Calculated properties

## AuZn (P63/mmc)
SevenNet-l3i5 (machine-learned potential) results
formation energy: -0.19 eV atom⁻¹
lab value: AuZn (Pm-3m): formation enthalpy = -46.1 kJ/mol (298 K)

## alpha-KHF2 (I4/mcm), (100) surface, 5.6 Å film
PET-MAD-S 1.6 (machine-learned potential) results
surface energy per unit area: 0.28 J m⁻²

## KNaSb2O6 (R3)
r2SCAN+D3(BJ) results
remark: doubtful: it includes the strain energy of another functional's geometry
formation energy: -1.87 eV atom⁻¹

## GeSc4Te7 (P-3m1), neutral vacancy on the Sc sublattice (VSc) (site 1 of 2), simulation box of 36 atoms
DFT-PBE results
average outward movement of the atoms coordinating the defect site: -0.064 Å
greatest distance moved by any host atom: 0.150 Å

## TaVN2 (P31m)
TPSS results
density of electronic states g(E) within roughly 0.4 eV on either side of the Fermi level: 0.210 states/eV per atom

## zinc-blende AlAs (F-43m), (110) surface, 18.1 Å film
DFT-r2SCAN results
remark: doubtful: it includes the strain energy of another functional's geometry
surface energy per unit area: 0.87 J m⁻²

## Mo4STe7 (P3m1), neutral Te interstitial, 36-atom cell
rev-vdW-DF2 results
remark: doubtful: a label or description may not fit the structure that was computed
greatest distance moved by any host atom: 1.744 Å

## MgSc (P4/mmm)
r2SCAN+rVV10 results
density of electronic states g(E) within roughly 0.4 eV on either side of the Fermi level: 0.985 states/eV per atom

## D022-TiGa3, (100) face, d_slab = 7.5 Å
DFT-PBE results
electron work function: 4.16 eV

## FeB-type HfSi, Ta replacing Hf (TaHf), 1 in every 16 substituted
DFT-PBE results
density of electronic states g(E) within roughly 0.4 eV on either side of the Fermi level: 0.293 states/eV per atom

## HfZr3O8 (Immm), (010) surface, 10.4 Å film
DFT-PBE results
IP: 6.91 eV

## B1 NaF, (001) face, d_slab = 6.9 Å
HSE06@PBE results
IP: 8.61 eV

## Pb2MgSeTe2 (P3m1), Tl substituting for Pb (next to 6 Te), 1 in 8
DFT-PBEsol results
lattice parameter a: 4.308 Å
unit-cell edge length c: 10.80 Å
average nearest-neighbor distance at the 6-coordinate dopant site: 3.207 Å
atomic volume change ΔΩ/Ω0: -0.515 %

## ScMnAu4 (C2/m), (010) face, d_slab = 5.4 Å
DFT (LDA) results
density of electronic states g(E) within roughly 0.2 eV on either side of the Fermi level: 0.675 states/eV per atom
spin polarization near EF: -8.36 %
maximum atom-resolved spin moment: 4.042 μ_B

## wurtzite HgS
Stillinger-Weber (force field) results
mean atomic volume: 25.1 Å3/atom
lab value: HgS (F-43m): volume = 25.05 Å³/atom (diffraction)

## InGaS2 (R3m), two-dimensional (2D) nanosheet, 4-layer
PBE+D3(BJ) results
cleaving energy: 0.30 J m⁻²